orthorhombic ZrTiSi4 [Amm2, #38]
functional: PBE
longest distance from Ti to its first shell of neighbours: 2.798 Å

BN [Fmm2], -2% uniaxial strain along [010]
functional: TASK
computed smallest direct gap: 6.090 eV
experiment: BN (hexagonal (layered), P63/mmc): smallest direct gap 6.42 eV (film, 300 K, photocurrent excitation spectroscopy)

rhombohedral Al5P3As2 [R3m, #160]
functional: PBEsol
density: 2.928 g/cm³
mean distance to the nearest neighbour: 2.390 Å
lattice constant a: 3.927 Å
lattice constant c: 48.10 Å
mean distance from the Al site to its 4 nearest neighbours: 2.406 Å

monoclinic HfPt2S6 [C2/m, #12]
functional: PBE+D3(BJ)
computed smallest direct gap: 1.058 eV

TiTa [Cmmm], -1.5% uniaxial strain along [100]
functional: PBEsol
longest distance from Ta to its first shell of neighbours: 2.806 Å
mean transverse strain: 0.636 %

orthorhombic InSc2N3 [Immm, #71]
functional: PBE
shear modulus (Hill average): 117.6 GPa
Young's modulus (Hill average): 291.0 GPa

tetragonal BaCaTi2O6 [P4/mmm, #123], -0.5% uniaxial strain along [110]
functional: B3LYP
computed smallest direct gap: 3.818 eV

rhombohedral CdMnO2 [R-3m, #166], +2.4% biaxial strain in the (0001) plane
functional: PBEsol
net moment: 1.24 μB per atom